Calculated properties

At the DFT (PBE) level, Fe2Zr9P4 in P4/mbm shows a volume of 17.8 Å³/atom.
According to DFT (PBE), Ag3Bi2AsSe6 in P-3m1 has a volume of 24.1 Å³/atom.
According to MACE-MPA-0+D3(BJ) (machine-learned potential), WMoS2Te2 in P-6m2 ((0001) in-plane biaxial strain of +0.75%) has a volume of 21.1 Å³/atom.
At the MACE-MPA-0 (machine-learned potential) level, cinnabar-type CdTe in P3121 (-1.5% biaxial strain in the (0001) plane) shows a volume of 31.6 Å³/atom. Measurements on unstrained CdTe (F-43m) find a volume of 34.01 Å³/atom (diffraction).
According to PBE+SOC, rock-salt thallous iodide has a volume of 44.8 Å³/atom. Experiment gives TlI (Pm-3m) a volume of 36.99 Å³/atom (diffraction).
According to PBE+U, CoLiNa2F6 in P21/c has a volume of 11.5 Å³/atom.
At the DFT (PBE) level, Al4P3As in P-4m2 ((001) in-plane biaxial strain of +0.75%) shows a volume of 21.7 Å³/atom.
According to DFT (PBEsol), Pb2SeTe in R-3m has a volume of 30.8 Å³/atom.
At the PET-OMat-S (machine-learned potential) level, MnCdTe2 in I-42d (P = 1.5 GPa) shows a volume of 32.7 Å³/atom.
At the DFT (PBEsol) level, GaIn4P2As3 in R3m shows a volume of 26.0 Å³/atom.
At the DFT (r2SCAN) level, hexagonal argentous oxide ((0001) in-plane biaxial strain of +4.5%) shows a volume of 14.7 Å³/atom. Experimentally, unstrained Ag2O (Pn-3m) has a volume of 17.98 Å³/atom (diffraction).
According to DFT (LDA), Pb2TiZr in Pmma has a volume of 21.4 Å³/atom.